According to LDA, WMoS$_2$Te$_2$ (P$\bar{6}$m2) has a bulk modulus of 61 GPa.

According to optB88-vdW, PtRhCu2 (R3m) has a ΔH$_f$ of 0.00 eV/atom.

According to r2SCAN+rVV10, Laves phase RbBi$_2$ (remark: doubtful: the k-mesh, or the interpolation on it, may be too coarse) has a DOS within ~0.2 eV of E$_F$ of 0.667 states/eV per atom.

At the GGA-PBEsol level, CsInCl$_4$ (R$\bar{3}$m) shows a volume of 29.5 Å3/atom.

At the MACE-MPA-0 (machine-learned potential) level, ordered In$_{1.5}$Al$_{0.5}$O$_3$ (R3) (-1.2% biaxial strain in the (10-10) plane) shows a total energy per atom referenced to zero strain of 2.905 meV per atom and a mean in-plane normal stress in the tension-positive convention of -3.288 GPa.

According to SevenNet-l3i5 (machine-learned potential), Ba$_2$SrTi$_3$O$_9$ (Cmmm) (+2.4% uniaxial strain along [100]) has a volume of 13.0 Å3/atom.

At the LDA level, YSc$_2$Al$_3$N$_6$ (C2/m) (-2% biaxial strain in the (001) plane) shows an effective mass of electrons of 0.33 mₑ.

According to WC, wurtzite CdSe (P63mc) has a calculated minimum direct band gap of 0.509 eV. When it is measured, the band gap is 1.8 eV (295 K).

At the GGA-PBEsol level, Mn3FeSi4 (R3) (+4.5% shear strain between [1-100] and [11-20]) shows a DOS within ~0.2 eV of E$_F$ of 0.775 states/eV per atom, a degree of spin polarisation around E$_F$ of -37.14 %, a max. atomic spin moment m$_s$ of 0.812 Bohr magnetons, a total energy per atom referenced to zero strain of 10.42 meV per atom and a tangential stress of 6.712 GPa.

According to GGA-PBEsol, Li$_2$ClF (P4/mmm) has a ΔH$_f$ of -2.25 eV/atom.

At the GGA-PBEsol level, Sr$_2$BiNbO$_6$ (I4/m) shows a volume of 14.6 Å3/atom.

According to r2SCAN+D3(BJ)-ATM, ZrSnSe$_4$ (P$\bar{3}$m1) has a calculated minimum direct band gap of 1.183 eV.

According to LDA, SnTiC$_2$ (R$\bar{3}$m) (on the lattice of SnTiN2) has a DOS within ~0.2 eV of E$_F$ of 0.480 states/eV per atom and a mean carrier speed at the Fermi energy of 5.106 10⁵ m/s.

According to WC, Cd$_2$SnSiN$_4$ (Pc) has an effective mass of electrons of 0.13 mₑ.

According to GGA-PBE, Co3PdTe4 (P2/m) (-1.2% biaxial strain in the (100) plane) (remark: doubtful) has a unit cell dimension a of 5.479 Å, a length of lattice vector b of 3.922 Å, a lattice constant c of 6.894 Å, a density ρ of 8.897 g/cm^3, a mean NN distance of 2.604 Å and a shortest center-to-vertex distance in the Pd coordination polyhedron of 2.725 Å.

At the GGA-PBE level, alpha′-gallium(III) sulfide (Cc) (remark: doubtful) shows a mean NN distance of 2.291 Å.

At the PET-MAD-S 1.6 (machine-learned potential) level, In$_2$GaAlSb$_4$ (P3m1) (-1.2% biaxial strain in the (0001) plane) shows a total energy per atom referenced to zero strain of 2.941 meV per atom and a mean in-plane normal stress in the tension-positive convention of -1.239 GPa.

According to r²SCAN, TiSiN$_2$O (P2$_1$) (+4.5% biaxial strain in the (001) plane) (remark: doubtful) has a total energy per atom referenced to zero strain of 32.98 meV per atom.

According to PET-OMAD-S+D3(BJ) (machine-learned potential), CdHg2Zn2Te5 (Imm2) (+2.25% uniaxial strain along [100], other dimensions held) has a total energy per atom referenced to zero strain of 3.404 meV per atom and a longitudinal stress in uniaxial tension (+) or compression (−) of 1.565 GPa.

At the GGA-PBE level, BaCd$_2$P$_2$ (P$\bar{3}$m1) shows a unit cell dimension a of 4.451 Å, a lattice constant c of 7.601 Å, a density ρ of 5.400 g/cm^3, a mean NN distance of 2.803 Å, a shortest center-to-vertex distance in the Ba coordination polyhedron of 3.265 Å and a longest Ba bond length in the first coordination shell of 3.265 Å. Experiment gives it a = 4.402 Å (powder, Guinier X-ray diffraction).

At the r²SCAN level, Li$_4$Ag$_2$V$_3$F$_{18}$ (C2/m) shows a net magnetization of 0.11 μB/atom.

According to MACE-MPA-0 (machine-learned potential), B2 rubidium bromide has a volume of 36.7 Å3/atom. When RbBr (Fm-3m) is measured, the volume is 40.65 Å³/atom (diffraction).

According to LDA, Ru2Co (C2/c) (on the lattice of Ru2Rh) (remark: doubtful) has a net magnetization of 0.30 μB/atom.

At the r²SCAN level, cubic KPbCl$_3$ shows a directional harmonic mean hole mass ⟨1/m$_h$*⟩⁻¹ of 0.207 mₑ, a VRH shear modulus G of 8.94 GPa, a Hill-averaged Young's modulus of 23.93 GPa, a C11 of 59.03 GPa and a C12 of 7.40 GPa.

According to r2SCANh, silver indium sulfide (AgInS$_2$) (Ama2) (remark: doubtful: it includes the strain energy of another functional's geometry) has an energy relative to the I$\bar{4}$2d ordering of 58.87 meV per atom.

At the GGA-PBEsol level, ordered PbSe$_{0.875}$Te$_{0.125}$ (C2/m) (-2% biaxial strain in the (100) plane) shows a volume of 28.4 Å3/atom.

At the GGA-PBEsol level, Sc$_3$GaAl$_2$N$_6$ (Cm) (remark: doubtful) shows a directional harmonic mean hole mass ⟨1/m$_h$*⟩⁻¹ of 1.462 mₑ.

According to GGA-PBEsol, TaN (P63mc) (at 8 GPa) has a calculated E$_{gap}$ of 0.00 eV. When TaN (ε, hexagonal B35) at ambient pressure is measured, the band gap is 0 eV (a metal, no gap).

According to GW (G₀W₀@PBEsol), aluminum niobate (AlNbO$_4$) (Cmmm) (-1% biaxial strain in the (001) plane) has a calculated minimum direct band gap of 3.055 eV.

At the PBE0 level, ordered In$_{0.25}$Ga$_{0.75}$S (P3m1) shows a calculated minimum direct band gap of 2.861 eV.

At the MACE-MPA-0+D3(BJ) (machine-learned potential) level, ordered Hf$_{0.75}$Ti$_{0.25}$Se$_2$ (P$\bar{4}$m2) shows a volume of 22.3 Å3/atom.

At the Stillinger-Weber (force field) level, sphalerite (zinc sulfide) shows a volume of 19.7 Å3/atom. Experiment gives ZnS (F-43m) a volume of 19.84 Å³/atom (diffraction).